Benchmark for YCo2Ge2 (I4/mmm)

Lattice constant c
- calculated, DFT (r2SCAN): 10.08 Å
- calculated, DFT-PBEsol: 10.02 Å
- experiment: 10.06 Å (ThCr2Si2-type tetragonal, 300 K, powder x-ray diffraction)

Debye temperature
- calculated, DFT (r2SCAN): 416 K
- experiment: 400 K (single crystal, calorimetric, relaxation calorimetry)

Lattice constant a
- calculated, DFT-PBEsol: 3.902 Å
- calculated, DFT (r2SCAN): 3.923 Å
- experiment: 3.97 Å (ThCr2Si2-type tetragonal, 300 K, powder x-ray diffraction)